Computed values

| Compound | Space group | Method | Polycrystalline shear modulus G [GPa] | Tensile modulus (isotropic) [GPa] | Isotropic Poisson's ratio | Elastic constant C11 [GPa] | Elastic constant C12 [GPa] | Elastic constant C13 [GPa] | measured |
|---|---|---|---|---|---|---|---|---|---|
| body-centered cubic Ta | - | rev-vdW-DF2 | 64.8 | 176 | 0.356 | 276 | 166 | 166 | shear modulus 68.7 GPa (bcc), Young's modulus 186 GPa (bulk), Poisson's ratio 0.35 (annealed), C11 260.9 GPa (single crystal, 298 K), C12 154.46 GPa (cubic, single crystal, 298 K) |
| Ti2AlN MAX phase | - | B3LYP | 121 | 290 | 0.203 | 327 | 75.7 | 91.5 | shear modulus 112 GPa (ultrasonic pulse echo), Young's modulus 277 GPa (ultrasonic pulse echo), Poisson's ratio 0.18 (MAX phase, hexagonal) |
| C15 TaV2 | Fd-3m, #227 | DFT (PBE) | 34.3 | 97.4 | 0.418 | 256 | 168 | 168 | shear modulus 47.8 GPa (10 K, resonant ultrasound spectroscopy), Poisson's ratio 0.375 (300 K, resonant ultrasound spectroscopy); TaV2 (alloy, Im-3m): Young's modulus 143.8 GPa (295 K, resonant ultrasound spectroscopy) |
| B2 LaAg | - | BEEF-vdW | 14.3 | 39.1 | 0.364 | 57.8 | 43.0 | 43.0 | C11 60.3 GPa (270 K, elastic constant measurement), C12 43.2 GPa (270 K, elastic constant measurement) |
| hexagonal ZnS | - | hybrid DFT (HSE06) | 34.1 | 88.8 | 0.302 | 122 | 55.6 | 43.3 | shear modulus 33.3 GPa (single crystal), Young's modulus 87.3 GPa (single crystal), Poisson's ratio 0.31 (single crystal), C11 122 GPa (single crystal, ultrasonic), C12 60 GPa (single crystal, ultrasonic), C13 50.9 GPa |
| beryllium boride (Be4B) | P4/nmm, #129 | r2SCANh | 161 | 350 | 0.0864 | 388 | -15.0 | 50.8 | shear modulus 135 GPa (ceramic, contains BeO and BeB2 impurities, some porosity), Poisson's ratio 0.094 (ceramic, 1.5% voids) |
| gamma-Ge3N4 | - | vdW-DF-cx | 166 | 401 | 0.209 | 372 | 158 | 158 | shear modulus 141 GPa (γ, spinel, nanoindentation) |
| C15 NbCr2 | - | revPBE+D3 | 69.0 | 189 | 0.373 | 329 | 208 | 208 | shear modulus 79.6 GPa (experiment quoted from Chu et al. 1995), Young's modulus 220 GPa (Laves), Poisson's ratio 0.34 (experiment quoted from Chu et al. 1995) |
| europium boride (EuB6) | Pm-3m, #221 | LAK | 116 | 279 | 0.201 | 449 | 8.2 | 8.2 | C11 415 GPa (single crystal, 200 K, ultrasonic), C12 42 GPa (single crystal, 200 K, ultrasonic) |
| brucite (Mg(OH)2) | - | DFT (PBE) | 31.2 | 73.8 | 0.184 | 148 | 42.3 | 7.0 | shear modulus 35.8 GPa (Brillouin elastic constants), C11 156.7 GPa (brucite, trigonal, single crystal, 300 K, Brillouin scattering), C12 44.4 GPa (brucite (CdI2-type, trigonal), single crystal, 300 K, Brillouin spectroscopy), C13 12 GPa (brucite, trigonal, single crystal, 300 K, Brillouin scattering) |
| rutile MgF2 | P42/mnm, #136 | r2SCAN+rVV10 | 55.0 | 141 | 0.282 | 146 | 100 | 67.4 | shear modulus 54.7 GPa, Young's modulus 138 GPa (298 K), Poisson's ratio 0.27 (polycrystal, hot pressed), C11 140.2 GPa (sellaite, single crystal), C12 87 GPa (tetragonal, single crystal, 298 K), C13 61.5 GPa (tetragonal, single crystal, 298 K) |
| rock-salt PbSe | - | hybrid DFT (HSE06) | 30.1 | 75.6 | 0.254 | 128 | 13.2 | 13.2 | shear modulus 26.2 GPa (isotropic average of measured elastic constants), Young's modulus 64.3 GPa (polycrystal, PECS sintered, resonant ultrasound spectroscopy), Poisson's ratio 0.27 (polycrystal), C11 123.7 GPa (300 K), C12 19.3 GPa (300 K) |
| Pb4FeSb6S14 | P21/c | r2SCAN+D3 | 17.6 | 45.3 | 0.290 | 54.1 | 21.6 | 31.3 | - |
| forsterite (Mg2SiO4) | Pnma | BLYP | 69.7 | 174 | 0.245 | 178 | 64.2 | 54.3 | shear modulus 81.6 GPa (300 K), Young's modulus 201 GPa (orthorhombic, polycrystal, 293 K), Poisson's ratio 0.242 (296 K, quoted from Chung) |
| zinc-blende BP | F-43m | B3LYP | 173 | 382 | 0.106 | 356 | 64.9 | 64.9 | shear modulus 136 GPa, Young's modulus 324 GPa, Poisson's ratio 0.19, C11 315 GPa (cubic, single crystal, 298 K), C12 100 GPa (293 K) |
| rock-salt EuS | - | PBE0 | 36.5 | 88.4 | 0.210 | 122 | 15.4 | 15.4 | C11 131 GPa (cubic, 77 K), C12 11 GPa (ultrasonic velocity) |